First-principles data

Crystal & Space group & experiment & Functional & Remark & Result \\
\hline
Hf$_5$Al$_3$ & P6$_3$/mcm & - & RPBE//rev-vdW-DF2 & has imaginary modes & formation energy per atom -0.30 eV/atom \\
B2 ScAl & - & - & rev-vdW-DF2 & - & formation energy per atom -0.47 eV/atom \\
NiBr$_2$ & R$\bar{3}$m & - & r2SCAN+rVV10//rev-vdW-DF2 & not checked against measurements; open d shells are described poorly without a U & formation energy per atom (from solid Ni and Br₂ gas) -0.92 eV/atom \\
HfN & Fm$\bar{3}$m & formation enthalpy = -88.2 kcal/mol, or -1.91 eV/atom (B1, 298 K) & optB86b-vdW on r2SCAN geometries & - & formation energy per atom -1.88 eV/atom \\
tetragonal Pt$_2$Si & - & formation enthalpy = -190 kJ/mol (298.15 K, calorimetry) & RPBE//rev-vdW-DF2 & - & formation energy per atom -0.71 eV/atom \\
VAl$_{10}$ & Fd$\bar{3}$m & - & RPBE//rev-vdW-DF2 & - & formation energy per atom -0.09 eV/atom \\
Ru$_2$B$_3$ & P6$_3$/mmc & - & optB88-vdW//rev-vdW-DF2 & not checked against measurements & formation energy per atom -0.29 eV/atom \\
Rh$_3$P$_2$ & P$\bar{4}$m2 & - & optB88-vdW//rev-vdW-DF2 & not checked against measurements; has imaginary modes & formation energy per atom (from solid Rh and black phosphorus) -0.62 eV/atom \\
NbAl$_3$ & I4/mmm & - & RPBE on rescaled r2SCAN geometries & - & formation energy per atom -0.42 eV/atom \\
rock-salt ScN & Fm-3m & formation enthalpy = -284.5 kJ/mol (single crystal, 298 K) & optB88-vdW//rev-vdW-DF2 & not checked against measurements & formation energy per atom -2.17 eV/atom \\
RuAl & Pm-3m & formation enthalpy = -120 kJ/mol & RPBE on r2SCAN geometries & - & formation energy per atom -0.63 eV/atom \\
Ti$_6$O & P$\bar{3}$1c & - & RPBE//rev-vdW-DF2 & not checked against measurements & formation energy per atom -0.76 eV/atom \\
B33 ZrAl & - & formation enthalpy = -106 kJ/mol (Knudsen effusion) & RPBE//rev-vdW-DF2 & - & formation energy per atom -0.47 eV/atom \\
TiSi2-type RuAl$_2$ & - & - & RPBE//rev-vdW-DF2 & - & formation energy per atom -0.69 eV/atom \\
anti-CdI2-type Ti$_2$O & P$\bar{3}$m1 & - & optB88-vdW//rev-vdW-DF2 & not checked against measurements & formation energy per atom -1.98 eV/atom \\
tetragonal ZnF$_2$ & - & formation enthalpy = -764.4 kJ/mol (298 K, fluorine bomb calorimetry) & RPBE//rev-vdW-DF2 & not checked against measurements & formation energy per atom -2.19 eV/atom \\
ZrB$_{12}$ & Fm$\bar{3}$m & - & r2SCAN+rVV10//rev-vdW-DF2 & not checked against measurements & formation energy per atom -0.23 eV/atom \\
orthorhombic IrSi & - & formation enthalpy = -134 kJ/mol (298 K) & optB88-vdW//rev-vdW-DF2 & has imaginary modes & formation energy per atom -0.60 eV/atom \\
WP2 & Cmc21 & - & r2SCAN+rVV10//rev-vdW-DF2 & not checked against measurements & formation energy per atom (from solid W and black phosphorus) -0.42 eV/atom \\
β-MoB2 & R-3m & MoB2 (phase not stated): formation enthalpy = -23 kcal/mol (298 K) & RPBE//rev-vdW-DF2 & not checked against measurements & formation energy per atom -0.44 eV/atom \\
marcasite RuP$_2$ & - & - & optB88-vdW//rev-vdW-DF2 & not checked against measurements & formation energy per atom (from solid Ru and black phosphorus) -0.60 eV/atom \\
Ni$_3$Al & Pm$\bar{3}$m & formation enthalpy = -150.8 kJ/mol (α') & PBEsol on rescaled r2SCAN geometries & run without spin, though r2SCAN would give the crystal moments & formation energy per atom -0.45 eV/atom \\
Mo$_3$B$_2$ & P4/mbm & - & r2SCAN+rVV10//rev-vdW-DF2 & not checked against measurements & formation energy per atom -0.41 eV/atom \\
rhombohedral Ni$_3$C & - & Ni3C (hexagonal, R-3c): formation enthalpy = 36 kJ/mol (298 K) & r2SCAN+rVV10//rev-vdW-DF2 & not checked against measurements & formation energy per atom 0.07 eV/atom \\